Computed values

BaCu$_2$Si (P6$_3$/mmc) by hybrid DFT (HSE06) → mean atomic volume 21.7 Å³ per atom
TiGe (P2$_1$3) by DFT (LDA) → mean atomic volume 15.5 Å³ per atom
RuSi$_2$ (I4/mcm) by DFT (LDA) → mean atomic volume 13.7 Å³ per atom
Mg$_2$Pt (I4/mcm) by TPSS → mean atomic volume 19.0 Å³ per atom
Pd4In3GaSn4 (P-43m) by hybrid DFT (HSE06) → mean atomic volume 21.6 Å³ per atom
Hg$_8$S$_5$Te$_3$ (P3m1) by PET-MAD-S 1.6 (machine-learned potential) → mean atomic volume 29.4 Å³ per atom
LaCaNiCu (Amm2) by PET-OMat-S (machine-learned potential) → mean atomic volume 23.3 Å³ per atom
La3SbBiAs (C2/c) by DFT (r2SCAN) → mean atomic volume 34.0 Å³ per atom
AgCuGa$_4$ (P4/mmm) by vdW-DF-cx → mean atomic volume 17.4 Å³ per atom
3R-molybdenum(IV) selenide (R3m), uniaxial strain ε = -3% along [11$\bar{2}$0] by CHGNet 0.3.0+D3(BJ) (machine-learned potential) → mean atomic volume 19.6 Å³ per atom
chalcopyrite BeSnAs$_2$ by DFT (LDA) → mean atomic volume 21.3 Å³ per atom
Ga$_2$SbTeSe$_3$ (Cm) by hybrid DFT (HSE06) → mean atomic volume 28.1 Å³ per atom
K$_2$GaAlO$_4$ (I$\bar{4}$) by mBEEF → mean atomic volume 15.0 Å³ per atom
nickel monoselenide (NiSe) (P4$_2$/mmc) by DFT (PBEsol) → mean atomic volume 18.2 Å³ per atom [measured: NiSe (P63/mmc): volume 15.51 Å³/atom (diffraction)]
SnPbGe$_7$Si (Cm) by MACE-MPA-0 (machine-learned potential) → mean atomic volume 25.6 Å³ per atom
Na$_3$In$_3$SeS$_5$ (P31m), 0.5 GPa by DFT (r2SCAN) → mean atomic volume 21.4 Å³ per atom
NaCaBN$_2$ (I$\bar{4}$m2) by N12 → mean atomic volume 17.3 Å³ per atom
BaSrCa$_2$P$_2$O (I4mm) by DFT (PBEsol) → mean atomic volume 23.9 Å³ per atom
Sc2ZnIn (P4/mmm) by hybrid DFT (HSE06) → mean atomic volume 20.5 Å³ per atom
S (C2221), +1.5% biaxial strain in the (001) plane by rev-vdW-DF2 → mean atomic volume 24.5 Å³ per atom [measured: unstrained S (Fddd): volume 26.15 Å³/atom (293 K, diffraction)]
WGe$_5$C$_6$ (C222), 12 GPa by AM05 → mean atomic volume 11.8 Å³ per atom
HfZrSnS$_6$ (R3), 2 GPa by r2SCAN+D3(BJ) → mean atomic volume 21.7 Å³ per atom
Sc$_2$InGaO$_6$ (P$\bar{3}$m1), uniaxial strain ε = -2% along [0001] by DFT (PBEsol) → mean atomic volume 12.0 Å³ per atom
Cd5SSe3Te (I4mm) by DFT (PBEsol) → mean atomic volume 22.9 Å³ per atom